Computed values

Q: What does r2SCAN+rVV10 give for MgCr<sub>2</sub>Te<sub>4</sub> (Fd-3m, cubic) (at a pressure of 5 GPa)?
A: The VRH shear modulus G is 19.74 GPa, the modulus of elasticity (Hill average) is 54.52 GPa, the elastic stiffness constant C<sub>11</sub> is 90.55 GPa, the elastic stiffness constant C<sub>12</sub> is 69.18 GPa, the elastic stiffness constant C<sub>44</sub> is 29.74 GPa and the largest local magnetic moment (spin contribution) is 3.227 Bohr magnetons.

Task: estimate the PBEsol result for BaAl<sub>2</sub>TiO<sub>6</sub> (P4/mmm, tetragonal).
Answer: hole conductivity effective mass (directional harmonic mean) 1.736 mₑ

Task: estimate the r2SCAN result for Y<sub>2</sub>ScGaN<sub>4</sub> (R-3m, rhombohedral) (uniaxial [1-100] strain of -4.5%).
Answer: mean ε<sub>trans</sub> 1.851 %

Q: What does PBE give for Cd2SSe (P-4m2) (+1.5% biaxial strain in the (110) plane)?
A: The lattice parameter a is 4.279 Å, the unit-cell parameter c is 12.30 Å, the D<sub>calc</sub> is 4.956 g/cm^3, the average nearest-neighbor distance ⟨d<sub>NN</sub>⟩ is 2.624 Å, the shortest S–neighbor distance in the first coordination shell is 2.590 Å and the longest S–neighbour distance in the first coordination sphere is 2.592 Å.

Task: estimate the PBE result for Ga<sub>3</sub>Al<sub>5</sub>N<sub>8</sub> (Cm, monoclinic) (under biaxial strain of -1% in the (001) plane).
Answer: calculated band gap 3.43 eV

Q: What does HSE06@PBE give for a free-standing 2D crystal of BiInSe<sub>3</sub>?
A: The calculated E<sub>g</sub>^dir is 1.968 eV.

Q: What does PBE give for CdZnW<sub>2</sub>O<sub>8</sub> (P2, monoclinic) ((100) in-plane biaxial strain of +3%, no out-of-plane cell relaxation) (remark: doubtful)?
A: The hole conductivity effective mass (directional harmonic mean) is 1.366 mₑ.

Q: What does r2SCAN+D3(BJ) give for monoclinic NbTe2 (C2/m) (-0.8% biaxial strain in the (001) plane)?
A: The volume is 26.0 Å³ per atom.
In the lab, unstrained NbTe2 (C2/m) shows a volume of 26.20 Å³/atom (diffraction).

Task: estimate the PBE result for D022 NbPd<sub>3</sub> (I4/mmm, tetragonal).
Answer: volume 15.7 Å³ per atom
Experiment gives it a volume of 15.01 Å³/atom (diffraction).

Task: estimate the PBEsol result for NaCoCl3 (Cmcm).
Answer: volume 19.1 Å³ per atom

Task: estimate the PET-OMat-S (machine-learned potential) result for AuAg<sub>3</sub> (Cmmm, orthorhombic) (uniaxial [001] strain of +1.5%).
Answer: volume 17.9 Å³ per atom

Task: estimate the PBE result for ZrW<sub>2</sub>TiSi<sub>4</sub> (Pm, monoclinic).
Answer: enthalpy of formation -0.36 eV/atom

Q: What does SevenNet-l3i5 (machine-learned potential) give for elpasolite Cs2NaBiF6 (Fm-3m)?
A: The minimum optical phonon frequency ω<sub>min</sub> at the Γ point (imaginary modes negative) is 38.09 cm-1.

Task: estimate the PET-OMat-S (machine-learned potential) result for thorium disilicide (I4/mmm, tetragonal).
Answer: volume 20.3 Å³ per atom
Experimentally, ThSi2 (P6/mmm) has a volume of 20.38 Å³/atom (diffraction).

Q: What does PBE give for CaZnO<sub>2</sub> (P3m1, trigonal) (under biaxial strain of +1% in the (0001) plane)?
A: The calculated E<sub>g</sub>^dir is 2.483 eV.

Task: estimate the PBEsol result for Hf<sub>2</sub>W (Cmmm, orthorhombic) (uniaxial [010] strain of -1.2%).
Answer: longest W–neighbour distance in the first coordination sphere 2.635 Å and mean ε<sub>trans</sub> 0.374 %

Task: estimate the PBEsol result for VWSe<sub>4</sub> (Cmmm, orthorhombic).
Answer: D<sub>calc</sub> 7.504 g/cm^3, average nearest-neighbor distance ⟨d<sub>NN</sub>⟩ 2.446 Å, lattice parameter a 8.511 Å, unit-cell edge length b 8.648 Å, unit-cell parameter c 3.311 Å and mean distance d<sub>avg</sub> of the 6 nearest atoms from the V site 2.435 Å

Q: What does r2SCAN give for Sc<sub>2</sub>RuBiO<sub>6</sub> (R3, rhombohedral) (under biaxial strain of +1.5% in the (0001) plane)?
A: The DOS within ~0.2 eV of E<sub>F</sub> is 0.449 states/eV per atom, the degree of spin polarisation around E<sub>F</sub> is -99.98 % and the largest local magnetic moment (spin contribution) is 0.826 Bohr magnetons.

Task: estimate the PBE result for cubic Laves phase lanthanum dialuminide.
Answer: minimum optical phonon frequency ω<sub>min</sub> at the Γ point (imaginary modes negative) 104.8 cm-1

Task: estimate the PBE result for CdZnGa<sub>4</sub>O<sub>8</sub> (F-43m, cubic).
Answer: effective mass of electrons 0.22 mₑ

Q: What does SevenNet-l3i5 (machine-learned potential) give for CoNiGeSi (P2<sub>1</sub>, monoclinic)?
A: The volume is 12.0 Å³ per atom.

Task: estimate the PET-OMat-S (machine-learned potential) result for cinnabar mercury telluride.
Answer: VRH shear modulus G 8.27 GPa, modulus of elasticity (Hill average) 20.09 GPa, elastic stiffness constant C<sub>11</sub> 20.63 GPa, elastic stiffness constant C<sub>12</sub> 2.37 GPa, elastic stiffness constant C<sub>13</sub> 8.81 GPa and elastic stiffness constant C<sub>33</sub> 29.64 GPa
Measurements on HgTe (F-43m) find a shear modulus of 14.7 GPa and a Young's modulus of 39.4 GPa (290 K, Hill average from single-crystal stiffnesses).

Q: What does PET-OMat-S (machine-learned potential) give for ZrCrMo<sub>4</sub>N<sub>6</sub> (P3m1, trigonal)?
A: The VRH shear modulus G is 176.6 GPa, the modulus of elasticity (Hill average) is 439.8 GPa, the elastic stiffness constant C<sub>11</sub> is 433.3 GPa, the elastic stiffness constant C<sub>12</sub> is 156.7 GPa, the elastic stiffness constant C<sub>13</sub> is 207.5 GPa and the elastic stiffness constant C<sub>33</sub> is 645.0 GPa.

Task: estimate the HSE06 result for YSc<sub>4</sub>InN<sub>6</sub> (Cm, monoclinic) (strained +2.4% in shear between [010] and [001]).
Answer: calculated band gap 1.65 eV